DFT results

crystal & space group & case & functional & remark & result & experiment \\
\hline
YZnPb & P63/mmc & (11-20) biaxial strain, ε = -0.75% & PET-MAD-S 1.6 (machine-learned potential) & - & V/N 23.7 Å^3/atom & - \\
HfPt2SSe5 & Cm & - & rev-vdW-DF2 & - & m_e* 0.34 m_0 & - \\
MoNi3Co2 & P-6m2 & - & mBEEF & - & V/N 11.5 Å^3/atom & - \\
Sc6SnTe4S & C2/m & - & PBEsol & without LO-TO splitting & highest Γ-point phonon frequency 340 cm⁻¹ & - \\
TaMo2S4 & C2/m & - & PBEsol & - & ΔH_f -0.86 eV atom⁻¹ & - \\
MgInBr3 & Pnma & - & r2SCAN & - & m_e* 0.54 m_0 & - \\
Tl4HClBr2 & P2/m & - & LDA & doubtful & m_e* 0.21 m_0 & - \\
CHN & I4mm & at 2 GPa & DD-PBE0 & - & theoretical minimum direct energy gap 10.48 eV; optical transition energy (median) 13.84 eV & - \\
VW3O8 & Immm & -3.6% strain applied along the [001] axis & HSE06 & - & theoretical band-gap energy 0.00 eV & - \\
PbGeP2 & I-42d & fixed CdGeP2 cell & optB88-vdW & - & density of states within about 0.2 eV of the Fermi energy 0.323 states/eV per atom & - \\
LaScAg2Cd2Sb4 & P3m1 & - & PET-OMAD-S (machine-learned potential) & - & ΔH_f -0.41 eV atom⁻¹ & - \\
InGa6N7 & R3m & - & PBEsol & - & theoretical band-gap energy 0.70 eV & - \\
Pd2AgSb & P4/mmm & - & PBEsol & - & single-crystal elastic constant C13 144.7 GPa; single-crystal elastic constant C33 156.1 GPa; single-crystal elastic constant C44 57.52 GPa; Poisson's ratio (Hill) 0.423; aggregate compressional wave velocity V_P 3.942 km s⁻¹; polycrystalline shear wave velocity 1.441 km s⁻¹ & - \\
Ge2Zn2S3Te & Cm & - & PBEsol & - & mean bond length between the Zn site and its 6 nearest neighbours 2.784 angstrom & - \\
ZrTiO4 & P2/c & (010) biaxial strain, ε = -2% & r2SCAN & - & m_e* 2.21 m_0 & - \\
Cd5Hg3S8 & P3m1 & +1.6% biaxial strain in the (11-20) plane & PET-OMat-S+D3(BJ) (machine-learned potential) & - & V/N 25.8 Å^3/atom & - \\
cubic MgTi2O4 & - & -3.6% biaxial strain in (111), no Poisson relaxation & PBEsol & - & density of states within about 0.4 eV of the Fermi energy 0.520 states/eV per atom; strain-induced change in total energy 39.66 meV/atom; mean in-plane normal stress in the tension-positive convention -17.30 GPa & - \\
MgCd4S4Te & R3m & -1.2% strain applied along the [0001] axis & r2SCAN & - & V/N 26.5 Å^3/atom & - \\
Ag2ZnSiS2Te2 & C2 & - & PBEsol & doubtful & harmonic average of the effective mass of holes over crystal directions 0.295 m_0 & - \\
ScAgCd2 & Fm-3m & - & HSE06 & - & theoretical band-gap energy 0.00 eV & - \\
Sr2Ca4SeTe5 & C2/m & +2% uniaxial strain along [010], other dimensions held & PET-OMat-S (machine-learned potential) & - & strain-induced change in total energy 2.661 meV/atom; uniaxial stress (tension positive) 1.245 GPa & - \\
trigonal Se & P3121 & +4.5% uniaxial strain along [11-20] & vdW-DF2 & - & theoretical minimum direct energy gap 0.800 eV & unstrained Se (P3221): smallest direct gap = 1.95 eV (at an unstated temperature) \\
NbMn8Ru3 & P3m1 & - & PBEsol & - & V/N 11.7 Å^3/atom & - \\
Pt5Ni3 & I-4m2 & - & rev-vdW-DF2 & doubtful: it includes the strain energy of another functional's geometry & ΔH_f -0.05 eV atom⁻¹ & - \\